GeO2 (Pa-3) by MACE-MPA-0 (machine-learned potential) => E_f -1.56 eV per atom [experiment: GeO2 (amorphous): formation enthalpy = -129.08 kcal/mol]
rocksalt MgO, Sb_Mg defect, 1 in 16 by PBE (remark: doubtful: it includes the strain energy of another functional's geometry) => energy of substitution 8.44 eV
Hf2NbCN2 (P3m1), neutral C vacancy, 24-atom cell by optB88-vdW => N(E) within ~0.4 eV of EF 0.324 states/eV per atom
Ta2NbVO8 (C222) by PBEsol => mean atomic volume 12.7 Å3/atom
W3Ni (Pm-3m), (111) surface, 8.9 Å film by PET-OMat-S (machine-learned potential) => surface formation energy 2.71 J/m^2
InGaSe2 (P63mc), free-standing 2D crystal, 1 layer by LDA => cleavage energy Ecl 0.22 J/m^2
PbSb2Te4, free-standing 2D crystal by r²SCAN => electron effective mass 0.11 m_0
Ge-I, (001) facet, 4.3 Å film, hydrogen-capped by PBE => slab thickness between the outermost non-H nuclei 2.780 Å, closest contact distance among atoms other than hydrogen 2.467 Å
Sb4SeTe5 (Cm), (010) facet, 8.5 Å film by PBE => conduction band minimum below the vacuum level 4.02 eV
wurtzite GaSb (P63mc), (10-10) facet, 14.9 Å film by PBEsol => mean distance to the closest neighbouring atom 2.624 Å, slab thickness d between the centres of the outermost atoms 13.02 Å, shortest nearest-neighbor distance 2.572 Å
Ta5WC6 (Cmmm) by PBE => N(E) within ~0.4 eV of EF 0.349 states/eV per atom
Pd, slab cut parallel to the (001) plane, about 10 Å thick, with Cu for the outermost Pd by PBEsol => N(E) within ~0.2 eV of EF 1.175 states/eV per atom
chalcostibite CuSbS2, (100) facet, 12.0 Å film by LDA+U (remark: doubtful: it includes the strain energy of another functional's geometry) => surface formation energy 0.58 J/m^2
Ti4ZnSnN2 (P-6m2), Zn_Sn (q = 0) defect, 32-atom cell by LDA => mean radial displacement of the defect's first coordination shell (positive outward) -0.010 Å, maximum host-atom displacement 0.029 Å
Zn3CdSSeTe2 (Pmm2) by r2SCAN+rVV10 (remark: doubtful: it includes the strain energy of another functional's geometry) => enthalpy of mixing ΔH_mix from the Pmm2 end members Cd4SSeTe2 and Zn4SSeTe2 7.819 meV/atom
CoNiCu (Imm2), (010) facet, 3.6 Å film by PBEsol (remark: doubtful: it includes the strain energy of another functional's geometry) => surface formation energy 2.79 J/m^2
β-LiAl (Fd-3m), (110) facet, 11.2 Å film by r2SCAN+D3(BJ) => WF 4.10 eV
LuCoMnSi2 (I-4m2), Co_Lu (q = 0) defect, 25-atom cell by PBE (remark: doubtful) => N(E) within ~0.4 eV of EF 0.755 states/eV per atom, DOS spin polarization near EF -24.41 %, net spin magnetic moment per cell 10.16 μ_B, largest single-site spin moment (m_max) 2.100 μ_B
InAlO3 (C2/m) by MACE-MPA-0 (machine-learned potential) => E_f -2.32 eV per atom
HgZnSSe (P3m1), neutral S vacancy, 36-atom cell by HSE06 => calculated widest gap in the density of states around EF 1.158 eV, calculated energy gap between occupied and unoccupied states 1.158 eV
Sc4O3Se3 (R32) by PBE => mean atomic volume 17.4 Å3/atom
Al2PAs (Cm), (010) facet, 6.0 Å film by PBEsol (remark: doubtful: it includes the strain energy of another functional's geometry) => surface formation energy 0.94 J/m^2
Ge3N4 (I-43d) by PBEsol => calculated widest gap in the density of states around EF 1.871 eV, calculated energy gap between occupied and unoccupied states 1.871 eV
NiTi (P21/m) by PBEsol => unit cell dimension a 2.872 Å, b-axis lattice constant 3.974 Å, unit-cell parameter c 4.853 Å, ρ_calc 6.679 g cm⁻³, mean distance to the closest neighbouring atom 2.509 Å, β angle of the conventional unit cell 106.9 deg [experiment: a = 2.898, b = 4.108, c = 4.646 Å (on the paper's own axes), density = 6.45 g/cm³ (low-temperature phase, Nitinol, near-equiatomic)]